Computed values

Task: estimate the r2SCAN result for AgCoSe2 (R3m, no. 160).
Answer: formation energy -0.23 eV per atom

Task: estimate the r2SCAN result for Na2MgTeS4 (Imma, no. 74).
Answer: formation energy -0.96 eV per atom

Task: estimate the r2SCAN result for Sr2Au3Sn4Ge (P-4m2, no. 115).
Answer: formation energy -0.51 eV per atom

Task: estimate the r²SCAN+U result for InNpVCl6 (P-31c, no. 163).
Answer: formation energy -1.79 eV per atom

Task: estimate the r²SCAN+rVV10 result for Ba2InBi2 (Cmc21, no. 36).
Answer: formation energy -0.87 eV per atom

Q: What does r²SCAN+rVV10 give for Nb2PtSe2S4 (C2/m, no. 12)?
A: The formation energy is -0.92 eV per atom.

Q: What does r²SCAN+rVV10 give for C9H16N3O5P (P-1)?
A: The formation energy is -0.50 eV per atom.

Task: estimate the r2SCAN result for Y2Ti2Si2C (I4/mmm, no. 139).
Answer: formation energy -0.88 eV per atom

Q: What does r2SCAN give for Hf4C2BiSe (P-6m2, no. 187)?
A: The formation energy is -0.98 eV per atom.

Q: What does r2SCAN give for LiNdTi2O6 (Pmc21, no. 26)?
A: The formation energy is -3.33 eV per atom.

Q: What does r²SCAN+rVV10 give for LiAuCl4 (C2/c)?
A: The formation energy is -1.05 eV per atom.

Task: estimate the r2SCAN result for Pt4Cu2In2B (I4/mmm, no. 139).
Answer: formation energy -0.36 eV per atom

Task: estimate the r2SCAN result for Co2FeGe (P4/mmm, no. 123).
Answer: formation energy -0.09 eV per atom
Experimentally, Co2FeGe (Fm-3m) has a formation enthalpy of -46 kJ/mol, or -0.12 eV per atom (give or take 0.022, at 298 K, by direct synthesis calorimetry).

Task: estimate the r²SCAN+rVV10 result for GaSe2 (Pm, no. 6).
Answer: formation energy -0.47 eV per atom

Task: estimate the r2SCAN result for SrCm2O4 (Cmcm, no. 63).
Answer: formation energy -3.31 eV per atom

Q: What does r²SCAN+U give for TiOF (P2/m, no. 10)?
A: The formation energy is -3.33 eV per atom.

Q: What does r2SCAN give for Hf6CN (P-31c)?
A: The formation energy is -0.76 eV per atom.

Q: What does r²SCAN+rVV10 give for ordered Rb0.75K0.25Br (Cmmm, no. 65)?
A: The formation energy is -1.98 eV per atom.

Task: estimate the r²SCAN+U result for CsNa2MnO4 (I-42m).
Answer: formation energy -1.77 eV per atom

Task: estimate the r²SCAN+rVV10 result for CsTmCdTe3 (Cmcm, no. 63).
Answer: formation energy -1.28 eV per atom

Q: What does r2SCAN give for W6Mo5Mn (P-1, no. 2)?
A: The formation energy is 0.04 eV per atom.

Q: What does r²SCAN+rVV10 give for AlI3Cl4 (Pmn21, no. 31)?
A: The formation energy is -0.94 eV per atom.

Q: What does r²SCAN+rVV10 give for Ce3Au3Sb4 (I-43d, no. 220)?
A: The formation energy is -0.98 eV per atom.

Q: What does r2SCAN give for Pd2PtZn2 (Cmmm, no. 65)?
A: The formation energy is -0.45 eV per atom.